Simulation summary

- monoclinic Dy3BiO3 in C2/m: r2SCAN+rVV10 m*_DOS,e 4.13 m_e, hole DOS mass 1.24 m_e, minimum interband spacing to the next-higher band over near-edge electron states 0.28 eV, lightest principal electron mass 1.14 m_e, maximum directional electron effective mass 4.96 m_e, energy separation between the CBM and the opposite-spin conduction band edge 0.00 eV
- (130) orthorhombic BaErCuS3 surface in Cmcm: r2SCAN (remark: 4f levels left out) ionization potential (IP) 4.01 eV
- rhombohedral YSc3Ni4 in R-3m: r2SCAN V/N 16.6 A^3/atom
- hexagonal NaFe6Ge6 in P6/mmm: r2SCAN shear modulus G 78 GPa, Young's modulus E 189 GPa
- CdZn4Te4Se in Imm2, interstitial O: r2SCAN+rVV10 O binding energy (one added atom) 0.51 eV, volume occupied by a single inserted O atom 11.0 Å³, net cell magnetic moment change ΔM for one added O atom 0.00 Bohr magnetons
- orthorhombic Tl3VSe2S2 in Fmm2: r2SCAN+rVV10 magnetic moment 0.00 μB per atom
- orthorhombic Sr3GaP3 in Cmce, neutral strontium vacancy (V_Sr), Sr-rich: r2SCAN E_form 4.69 eV
- hexagonal ErCuGe in P6_3mc: r2SCAN V/N 18.2 A^3/atom
- rhombohedral MgMn2SnO6 in R3: r2SCAN+U compression modulus 170 GPa
- orthorhombic Ba4FeTaO8 in Cmmm: r2SCAN largest local moment 3.91 Bohr magnetons, spontaneous magnetization 0.00 T, energy of the lowest non-ferromagnetic order relative to the ferromagnetic state -17 meV per magnetic atom
- monoclinic YAl3N4 in Cm, vanadium incorporated on the yttrium sublattice: r2SCAN, against HSE06's band edges position of the defect's donor level below E_CBM 1.01 eV, depth ΔE of the deepest defect level from the closer of E_c and E_v 1.69 eV
- La6MgSi2 in Immm: r2SCAN magnetic moment 0.09 μB per atom
- Sc3InS6 in R3: r2SCAN mass density 3.42 g/cm³, formation energy with respect to competing phases 44 meV/atom, cohesive energy per atom 5.00 eV per atom
- (111) pyrochlore In2Ir2O7 surface: r2SCAN adsorption energy E_ads of H at the r2SCAN level -1.93 eV, ΔE_CH3* (r2SCAN) -0.70 eV, r²SCAN adsorption energy difference ΔE_H − ΔE_CH3 -1.23 eV
- tetragonal ordered CaTe0.2S0.8 in I4/mmm: TDDFT on the F centre (PBE0, in an embedded cluster) band-averaged optical absorption energy of the F centre calculated with TD-DFT 2.68 eV, lowest F-center absorption energy (TDDFT) 2.45 eV, F-band splitting from TDDFT 0.35 eV
- orthorhombic GdCu5Al7 in Imm2: r2SCAN E_form -0.37 eV per atom
- monoclinic GaF3 in C2/m: r2SCAN magnetic moment 0.00 μB per atom
- (011) orthorhombic ScGeTe4 surface in Cmc2_1: r2SCAN+rVV10 surface energy 0.31 J m-2
- Mg2CdTe3 in Cc: r2SCAN+rVV10 compression modulus 40 GPa
- cubic PbPa15N16 in Im-3m, treated as non-magnetic: r2SCAN V/N 15.3 A^3/atom
- tetragonal YNi2Ge3 in I4/mmm: r2SCAN V/N 16.3 A^3/atom
- orthorhombic CrFeP in Pnma: r2SCAN V/N 11.4 A^3/atom; vs lab value: volume 11.55 Å³/atom (diffraction)
- orthorhombic BaZn2Si2O7 in Cmcm: r2SCAN E_form -2.68 eV per atom
- orthorhombic GeNb2O6 in Pnma: r2SCAN mass density 4.77 g/cm³, formation energy with respect to competing phases 88 meV/atom, cohesive energy per atom 6.22 eV per atom
- Cu3TiS4 in P-43m: r2SCAN shear modulus G 16 GPa, Young's modulus E 43 GPa
- trigonal TaMn3 in P3m1: PBEsol E_form -0.15 eV per atom
- tetragonal La16MnPd31B32C16 in I-42m: r2SCAN V/N 13.4 A^3/atom
- cubic NiGaGe in F-43m: r2SCAN E_form -0.27 eV per atom
- cubic Tb2Sn2O7 in Fd-3m: r2SCAN shear modulus G 103 GPa, Young's modulus E 262 GPa
- orthorhombic Sc2SeS2 in Immm: r2SCAN magnetic moment 0.00 μB per atom
- GaAl53N54 in R3: r2SCAN magnetic moment 0.00 μB per atom
- cubic AgSc5S8 in F-43m: G0W0 with spin-orbit coupling calculated band gap 2.84 eV